We ran r2SCAN+DMFT at 600 K with J = 0 eV and a fixed double counting on the Ti-Pt-Au compound Ti<sub>6</sub>PtAu in Pm-3 (j: 0.0, double counting: fixed, bands: r2scan, kelvin: 600) and found that its DMFT magnetic-ion character of the band-edge states (lesser of the two edge values, 0 if there is no gap or a broad band defines it) is 0.00 %.
We ran r2SCAN on AuScO<sub>2</sub> (gold scandium oxide) in P6<sub>3</sub>/mmc and found that its shear modulus μ is 44 GPa and its Young modulus is 121 GPa.
When Cs2CoO3 in Cmce is calculated with HSE06, the theoretical E<sub>g</sub> (direct) is 3.10 eV.
When manganese bismuth telluride in R-3m is calculated with r2SCAN+rVV10, the bulk elastic modulus is 33 GPa.
When the (010) surface plane of B1 Cu1 S1 Se1 in Cc is calculated with r2SCAN, the surface formation energy is 0.3 J/m².
We ran r2SCAN+DMFT at 600 K with a fixed double counting on W<sub>3</sub>P (tungsten phosphide) in I-42m and found that its DMFT magnetic-ion character of the band-edge states (lesser of the two edge values, 0 if there is no gap or a broad band defines it) is 0.00 %.
When body-centered cubic silver phosphate is calculated with r2SCAN, the ΔE<sub>f</sub> is -1.2 eV atom⁻¹. As measured, it has a formation enthalpy of -1005 kJ/mol (298 K).
When Ca2PbO4 in Pbam is calculated with r2SCAN+rVV10, the theoretical VBM–CBM gap is 1.9 eV. In the lab, Ca2PbO4 (Pbam) shows a band gap of 2.94 eV (orthorhombic, powder).